Computed values

ordered Cs<sub>0.6</sub>Rb<sub>0.4</sub>Br<sub>0.4</sub>I<sub>0.6</sub> (No. 139) was studied in RPBE (remark: doubtful: it includes the strain energy of another functional's geometry), where its ΔH<sub>f</sub> equals -1.64 eV per atom.

A15 Nb<sub>3</sub>Ge (No. 223) was studied in rev-vdW-DF2 (remark: doubtful: it includes the strain energy of another functional's geometry), where its ΔH<sub>f</sub> equals -0.29 eV per atom.

GeZn<sub>3</sub>O<sub>4</sub> (No. 123) was studied in MACE-MPA-0 (machine-learned potential), where its ΔH<sub>f</sub> equals -1.20 eV per atom.

VCuI<sub>2</sub>F (No. 10) was studied in r2SCAN meta-GGA (remark: doubtful: it includes the strain energy of another functional's geometry), where its ΔH<sub>f</sub> equals -1.05 eV per atom.

MnNbBr<sub>6</sub> (No. 162) was studied in MACE-MPA-0 (machine-learned potential) (remark: doubtful: it includes the strain energy of another functional's geometry), where its ΔH<sub>f</sub> equals -1.01 eV per atom.

A15 Mo<sub>3</sub>Ga (No. 223) was studied in DFT (PBE), where its ΔH<sub>f</sub> equals -0.17 eV per atom. When it is measured, the formation enthalpy is -66.4 kJ/mol (powder, high-temperature direct synthesis calorimetry).

Within r2SCAN+rVV10, PbCdSeTe (No. 156) is found to have a ΔH<sub>f</sub> of -0.44 eV per atom.

Within PBE+U, Ca<sub>2</sub>NiWO<sub>6</sub> (No. 14) is found to have a ΔH<sub>f</sub> of -2.64 eV per atom.

Within SevenNet-l3i5 (machine-learned potential), EuPd<sub>2</sub>PAs (No. 99) is found to have a ΔH<sub>f</sub> of -0.86 eV per atom.

Within SevenNet-l3i5+D3(BJ) (machine-learned potential), NaLaPb2O6 (I-42m) is found to have a ΔH<sub>f</sub> of -1.65 eV per atom.

TaV2N3 (P-6m2) was studied in DFT-LDA (remark: doubtful: it includes the strain energy of another functional's geometry), where its ΔH<sub>f</sub> equals -1.55 eV per atom.

Within PET-OMat-S (machine-learned potential), MnCoB2 (P21/m) is found to have a ΔH<sub>f</sub> of -0.40 eV per atom.

Within PET-OMat-S (machine-learned potential), NbW (R-3m) is found to have a ΔH<sub>f</sub> of -0.02 eV per atom.

Within BLYP, Nb<sub>2</sub>TiRe (No. 10) (remark: doubtful: it includes the strain energy of another functional's geometry) is found to have a ΔH<sub>f</sub> of -0.13 eV per atom.

LiMn<sub>2</sub>InTe<sub>4</sub> (No. 121) was studied in MACE-MPA-0 (machine-learned potential), where its ΔH<sub>f</sub> equals -0.42 eV per atom.

Ga<sub>2</sub>Cu (No. 225) was studied in DFT (PBEsol), where its ΔH<sub>f</sub> equals -0.11 eV per atom.

Within MACE-MPA-0 (machine-learned potential), KLuAlTaO<sub>6</sub> (No. 99) is found to have a ΔH<sub>f</sub> of -3.01 eV per atom.

Within AM05, Mg<sub>2</sub>ScNbO<sub>6</sub> (No. 123) (remark: doubtful: it includes the strain energy of another functional's geometry) is found to have a ΔH<sub>f</sub> of -2.50 eV per atom.

Within r2SCAN meta-GGA, MnSe2O6 (P21/c) (remark: doubtful: it includes the strain energy of another functional's geometry) is found to have a ΔH<sub>f</sub> of -1.21 eV per atom.

Within r2SCAN meta-GGA, Co<sub>3</sub>PdSi<sub>4</sub> (No. 146) (remark: doubtful: it includes the strain energy of another functional's geometry) is found to have a ΔH<sub>f</sub> of -0.39 eV per atom.

MgZnIn4O8 (F-43m) was studied in BLYP, where its ΔH<sub>f</sub> equals -1.76 eV per atom.

ordered Mg<sub>0.5</sub>Zn<sub>0.5</sub>O (No. 26) was studied in r2SCAN meta-GGA, where its ΔH<sub>f</sub> equals -2.30 eV per atom.

Within DFT (PBEsol), Hf2ZrC3 (P-3m1) is found to have a ΔH<sub>f</sub> of -1.00 eV per atom.

Within DFT (PBEsol), Ni<sub>2</sub>AgIn<sub>3</sub> (No. 65) is found to have a ΔH<sub>f</sub> of -0.14 eV per atom.

Within MACE-MPA-0 (machine-learned potential), Ag<sub>3</sub>Zn<sub>3</sub>Ga<sub>2</sub> (No. 38) is found to have a ΔH<sub>f</sub> of -0.02 eV per atom.

Within r2SCAN meta-GGA, CrZr<sub>2</sub>N<sub>3</sub> (No. 139) (remark: doubtful: it includes the strain energy of another functional's geometry) is found to have a ΔH<sub>f</sub> of -1.57 eV per atom.

Sc<sub>3</sub>InAl<sub>2</sub>N<sub>6</sub> (No. 8) was studied in DFT (PBEsol), where its ΔH<sub>f</sub> equals -1.36 eV per atom.

ordered Mg<sub>0.25</sub>Zn<sub>0.75</sub>O (No. 123) was studied in DFT (PBE) (remark: doubtful: it includes the strain energy of another functional's geometry), where its ΔH<sub>f</sub> equals -1.58 eV per atom.

AuAgCu<sub>2</sub> (No. 123) was studied in revPBE (remark: doubtful: it includes the strain energy of another functional's geometry), where its ΔH<sub>f</sub> equals 0.05 eV per atom.

Within optB86b-vdW, Sr<sub>2</sub>ZrGeO<sub>6</sub> (No. 38) (remark: doubtful: it includes the strain energy of another functional's geometry) is found to have a ΔH<sub>f</sub> of -2.97 eV per atom.

NbSSe (No. 164) was studied in r2SCAN+rVV10 (remark: doubtful: it includes the strain energy of another functional's geometry), where its ΔH<sub>f</sub> equals -1.12 eV per atom.

MgO (No. 123) was studied in DFT-LDA (remark: doubtful: it relaxed to a cell whose proportions differ from the given one's by over 8%), where its ΔH<sub>f</sub> equals -2.56 eV per atom. In the lab, MgO (Fm-3m) shows a formation enthalpy of -601.6 kJ/mol (298 K, microcrystal).